r2SCAN+D4 gives C26H16O2 (space group P21/c, No. 14) (at 1 GPa) a volume of 9.0 Å³/atom. Experiment gives C26H16O2 (P21/c) at ambient pressure a volume of 10.26 Å³/atom (296 K, diffraction).